| Compound | Space group | observed | Theory | Remark | Magnetic moment per atom [μB/atom] |
|---|---|---|---|---|---|
| rhombohedral Pd$_{6}$Fe | R-3m | - | r²SCAN | the magnetic order is undecided | 0.7 |
| cubic TiCo$_{2}$Si | Fm-3m | net moment 0.49 μB/atom (at 5 K, by SQUID magnetometry, on a polycrystal) | r²SCAN | - | 0.5 |
| rhombohedral SbSiTe3 | R-3 | - | optB86b-vdW | - | 0.0 |
| monoclinic Ga$_{9}$Rh$_{3}$Ca$_{2}$ | C2/c | - | r²SCAN | - | 0.0 |
| trigonal BiCaKCl$_{6}$ | P-31c | - | HSEsol | - | 0.0 |
| thortveitite-type V$_{2}$Mn$_{2}$O$_{7}$ | - | - | r2SCAN+U+rVV10 | - | 0.9 |
| rhombohedral SnAg$_{2}$Cl$_{6}$ | R-3 | - | r2SCAN+rVV10 | - | 0.0 |
| Ti8C7N | Fm-3m | - | r²SCAN | - | 0.0 |
| monoclinic AlBiSe$_{3}$ | P2$_{1}$/c | - | HSE06+D3 | - | 0.0 |
| cubic SnCa$_{3}$Se$_{4}$ | Pm-3m | - | r2SCAN+rVV10 | - | 0.0 |
| Zn4Fe4ScRh3O16 | C2/m | - | HSE06 | - | 0.0 |
| orthorhombic CuCa | Pnma | - | r2SCAN+rVV10 | - | 0.0 |
| tetragonal ZnCd$_{4}$O$_{5}$ | I4/m | - | HSE06 | - | 0.0 |
| monoclinic GeP | C2/m | - | r2SCAN+D4 | - | 0.0 |
| Sm3Ga5O12 | Ia-3d | - | r²SCAN | 4f moments left out | 0.0 |
| rhombohedral InBiS$_{2}$ | R-3m | - | r2SCAN+rVV10 | - | 0.0 |